## 1T-PtTe2, +1% [11-20] uniaxial strain, lateral dimensions fixed
LDA results
minimum optical phonon frequency ω_min at the Γ point (imaginary modes negative): 99.76 1/cm

## FrNa2AsS4 in I-42m
GGA-PBEsol results
static dielectric constant κ: 7

## TlPbTeCl in R3m
PET-OMAD-S (machine-learned potential) results
remark: without LO-TO splitting
highest phonon wavenumber at q = 0 (without LO–TO splitting): 130 1/cm

## Zn3TeS2 in I212121, under biaxial strain of +3% in the (001) plane
r²SCAN results
longest Zn bond length in the first coordination shell: 2.663 Å
out-of-plane strain normal to (001): -2.300 %

## CdHg2Zn2Se5 in I-4m2, under biaxial strain of +2% in the (001) plane
HSE06 results
calculated band-gap energy: 1.0 eV

## TaRuCo in P63/mmc, uniaxial strain ε = +3% along [0001]
GGA-PBEsol results
calculated band-gap energy: 0.0 eV

## Se in P3121, +0.75% shear strain between [11-20] and [0001]
r²SCAN+D3(BJ) results
elastic strain energy: 0.106 meV atom⁻¹
σ_shear: 0.164 GPa

## Rh5Cd in P4/mmm, uniaxial strain ε = +2.4% along [110]
r²SCAN+rVV10 results
electronic density of states near the Fermi level (within about 0.2 eV): 1.278 states/eV per atom
elastic strain energy: 6.641 meV atom⁻¹
stress along the uniaxial loading direction (positive for tension): 5.988 GPa

## CsRb2Ir3O6 in Cm
HSE06 results
E_form: -0.9 eV per atom

## GaAl4As3Sb2 in R3m
optPBE-vdW results
remark: doubtful: it includes the strain energy of another functional's geometry
E_form: -0.4 eV per atom

## LaYO3 in P-6m2
PET-MAD-S 1.6 (machine-learned potential) results
remark: without LO-TO splitting
highest phonon wavenumber at q = 0 (without LO–TO splitting): 627 1/cm

## RbScGeCl6 in P312
MACE-MPA-0 (machine-learned potential) results
arithmetic mean of the Voigt and Reuss shear moduli: 4.82 GPa
Hill-averaged Young's modulus: 12.91 GPa
elastic stiffness c11: 27.84 GPa
elastic stiffness c12: 16.77 GPa
elastic stiffness c13: 9.12 GPa
elastic stiffness c33: 11.77 GPa

## V3Ag2 in I4/mmm
r²SCAN+SOC results
mean atomic volume: 15 A^3/atom

## B2 CsBr
GW (G₀W₀@HSE06) results
calculated smallest valence-to-conduction band gap at the same k-point: 7.122 eV
observed: band gap = 7.3 eV

## CsK2BiF6 in R3, fixed CsRb2BiF6 cell
r²SCAN results
remark: without LO-TO splitting
highest phonon wavenumber at q = 0 (without LO–TO splitting): 412 1/cm

## Ba2TiPbO6 in Fm-3m
rSCAN results
remark: doubtful
m_h* (harmonic average over directions): 1.214 m_e

## Zr2S3Te in P3m1, (0001) biaxial strain, ε_∥ = +1%, ε_⊥ = 0
r²SCAN+rVV10 results
minimum optical phonon frequency ω_min at the Γ point (imaginary modes negative): 25.02 1/cm

## RbSbTe2 in R-3m
r²SCAN results
remark: without LO-TO splitting
highest phonon wavenumber at q = 0 (without LO–TO splitting): 152 1/cm

## TaNb2Ru in F-43m, fixed TaV2Ru cell
HSEsol results
electronic density of states near the Fermi level (within about 0.2 eV): 0.434 states/eV per atom
avg. Fermi velocity v_F: 6.503 10⁵ m/s

## Sc5Y3N8 in P4mm
DD-RSH-CAM results
calculated band-gap energy: 1.1 eV

## B2 CoFe in Pm-3m, +2.4% biaxial strain in the (110) plane
HSE06 results
mean atomic volume: 12 A^3/atom
observed: unstrained CoFe (Pm-3m): volume = 11.66 Å³/atom (diffraction)

## Mg4RhCu3 in P4/mmm
WC results
electronic density of states near the Fermi level (within about 0.2 eV): 0.428 states/eV per atom

## TiZr3Nb2N6 in P-6m2
HSE06 results
electronic density of states near the Fermi level (within about 0.4 eV): 0.303 states/eV per atom

## scheelite LuNbO4 in I41/a, -0.5% biaxial strain in the (001) plane
r²SCAN results
minimum optical phonon frequency ω_min at the Γ point (imaginary modes negative): 103.7 1/cm
⟨ε_∞⟩: 4.601
mean long-wavelength refractive index: 2.145
optical anisotropy Δn (n_e − n_o): -0.073